First-principles data

| formula | symmetry | system | functional | remark | result | measured |
|---|---|---|---|---|---|---|
| MoTiNb2N4 | P-3m1 | W_Ti defect, sublattice concentration 1/4 | PBE | - | lattice constant a 2.903 Å; c 11.45 Å; doped-site bond distance d_avg, averaged over the 6 nearest neighbours 2.160 Å; relative change in volume per atom 0.053 % | - |
| SnSi4C5 | Cm | Sb_Sn defect, sublattice concentration 1/5 | PBEsol | - | lattice constant a 10.52 Å; cell length b 3.163 Å; c 7.778 Å; doped-site bond distance d_avg, averaged over the 4 nearest neighbours 2.102 Å; relative change in volume per atom -0.119 % | - |
| AlSc2N3 | P4/nmm | - | PBE | - | lattice constant a 3.135 Å; c 12.96 Å | - |
| TaMoS2Se2 | P-6m2 | As substituting for S, 1 in 8 | PBE+D3(BJ) | - | lattice constant a 3.295 Å; c 12.28 Å; doped-site bond distance d_avg, averaged over the 3 nearest neighbours 2.598 Å; relative change in volume per atom 0.089 % | - |
| VTaO4 | Cmmm | - | PBEsol | - | lattice constant a 6.549 Å; cell length b 6.654 Å; c 2.995 Å; density ρ 7.529 g/cm³; average nearest-neighbor distance 1.985 Å; minimum interatomic distance 1.978 Å | - |
| SD-Li2PNO2 | - | C_N defect, 25% C doping | r2SCAN | - | lattice constant a 8.983 Å; cell length b 5.417 Å; c 4.797 Å; doped-site bond distance d_avg, averaged over the 2 nearest neighbours 1.728 Å; relative change in volume per atom 2.300 % | - |
| ZnSiSb2 | R3m | - | PBEsol | - | lattice constant a 4.270 Å; c 20.72 Å | - |
| HfTiO4 | Cmmm | - | PBEsol | - | lattice constant a 6.608 Å; cell length b 6.660 Å; c 3.084 Å; density ρ 7.105 g/cm³; average nearest-neighbor distance 1.979 Å; average distance d_avg from Ti to the 6 nearest atoms 1.973 Å | HfTiO4 (Pbcn): density 7.21 g/cm³ |
| Cd2BaP2 | P-3m1 | S_P defect, sublattice concentration 1/12 | PBE | - | lattice constant a 4.489 Å; c 7.554 Å; doped-site bond distance d_avg, averaged over the 4 nearest neighbours 2.858 Å; relative change in volume per atom 0.897 % | - |
| Ta2Ga3 | P4/m | - | PBE | - | lattice constant a 6.398 Å; c 4.047 Å | - |
| CrWN2 | P3m1 | - | PBE | doubtful | lattice constant a 2.800 Å; c 10.95 Å; density ρ 11.78 g/cm³; average nearest-neighbor distance 2.092 Å; average distance d_avg from N to the 6 nearest atoms 2.120 Å | - |
| WTaS2Se2 | P3m1 | P_Se defect (site 1 of 4), sublattice concentration 1/12 | PBE+D3(BJ) | - | lattice constant a 3.281 Å; c 24.76 Å; doped-site bond distance d_avg, averaged over the 3 nearest neighbours 2.436 Å; relative change in volume per atom -0.370 % | - |
| PtNiGe2 | Pmn21 | - | PBEsol | - | lattice constant a 3.597 Å; cell length b 5.511 Å; c 5.960 Å; density ρ 11.22 g/cm³; average nearest-neighbor distance 2.418 Å; minimum interatomic distance 2.409 Å | - |
| parascandolaite (MgKF3) | - | - | PBEsol | - | lattice constant a 3.986 Å | a = 4.01 Å (perovskite, cubic or pseudocubic cell) |
| HgMgS2 | P-4m2 | Al_Hg defect, sublattice concentration 1/8 | PBE | - | lattice constant a 4.156 Å; c 5.725 Å; doped-site bond distance d_avg, averaged over the 4 nearest neighbours 2.306 Å; relative change in volume per atom -0.592 % | - |
| WMo2S6 | Cm | - | PBE+D3(BJ) | - | lattice constant a 12.14 Å; cell length b 3.154 Å; c 9.439 Å; density ρ 6.080 g/cm³; average nearest-neighbor distance 2.400 Å; angle β between the conventional lattice vectors a and c 120.9 degrees | - |
| 4H-ZnS | - | In_Zn defect (site 1 of 2), 25% In doping | PBE | - | lattice constant a 3.896 Å; c 13.60 Å; doped-site bond distance d_avg, averaged over the 4 nearest neighbours 2.684 Å; relative change in volume per atom 10.74 % | - |
| In2SeS | P-6m2 | Cl_Se defect, sublattice concentration 1/8 | PBE+D3(BJ) | - | lattice constant a 3.944 Å; c 16.49 Å; doped-site bond distance d_avg, averaged over the 3 nearest neighbours 2.737 Å; relative change in volume per atom -0.058 % | - |
| ZnHgTe2 | R3m | Au_Zn defect, sublattice concentration 1/7 | r2SCAN | - | lattice constant a 4.464 Å; c 22.17 Å; doped-site bond distance d_avg, averaged over the 4 nearest neighbours 2.737 Å; relative change in volume per atom -0.042 % | - |
| Mo3Sb7 | Im-3m | As substituting for Sb (4-fold site), 3.57% As | PBE | - | lattice constant a 9.636 Å; doped-site bond distance d_avg, averaged over the 4 nearest neighbours 2.768 Å; relative change in volume per atom -0.688 % | - |
| Zr3Mn2Ga6 | Pmmn | - | PBEsol | - | lattice constant a 5.337 Å; cell length b 8.647 Å; c 7.626 Å | - |
| WMo3N4 | P-3m1 | P substituting for N (next to 6 Mo), 1 in 16 | PBEsol | - | lattice constant a 2.861 Å; c 11.47 Å; doped-site bond distance d_avg, averaged over the 6 nearest neighbours 2.297 Å; relative change in volume per atom 2.930 % | - |
| ZnCu | R-3m | - | PBEsol | - | lattice constant a 2.618 Å; c 12.49 Å | - |
| CoFe3 | P4/mmm | - | PBEsol | - | lattice constant a 3.967 Å; c 2.789 Å | - |
| Pd3B | Pnma | - | PBEsol | - | lattice constant a 5.456 Å; cell length b 7.541 Å; c 4.827 Å | a = 5.464, b = 7.563, c = 4.851 Å (polycrystal, 293 K, Guinier powder X-ray diffraction, on the paper's own axes) |
| Sb4Se3Te3 | P1 | - | r2SCAN+D3(BJ) | - | lattice constant a 4.155 Å; cell length b 7.191 Å; c 10.39 Å | - |
| MgZnO2 | R-3m | - | PBE | - | lattice constant a 3.039 Å; c 14.80 Å | - |
| Au2Ti | I4/mmm | - | PBEsol | - | lattice constant a 3.412 Å; c 8.458 Å | a = 3.419, c = 8.514 Å (C11b) |
| CuRh | P-6m2 | - | PBE | - | lattice constant a 2.669 Å; c 4.314 Å; density ρ 10.39 g/cm³; average nearest-neighbor distance 2.651 Å; minimum interatomic distance 2.651 Å | - |
| Sc2SeTe2 | R3m | - | PBE+D3(BJ) | - | lattice constant a 3.999 Å; c 29.16 Å; density ρ 5.230 g/cm³; average nearest-neighbor distance 2.773 Å; mean interlayer distance 9.721 Å | - |
| cubic ReO3 | - | - | PBEsol | - | lattice constant a 3.767 Å | a = 3.748 Å (cubic) |
| Pb4S3Se | P4/mmm | N_S defect (site 1 of 2), sublattice concentration 1/12 | PBEsol | - | lattice constant a 4.177 Å; c 11.87 Å; doped-site bond distance d_avg, averaged over the 6 nearest neighbours 2.729 Å; relative change in volume per atom -1.754 % | - |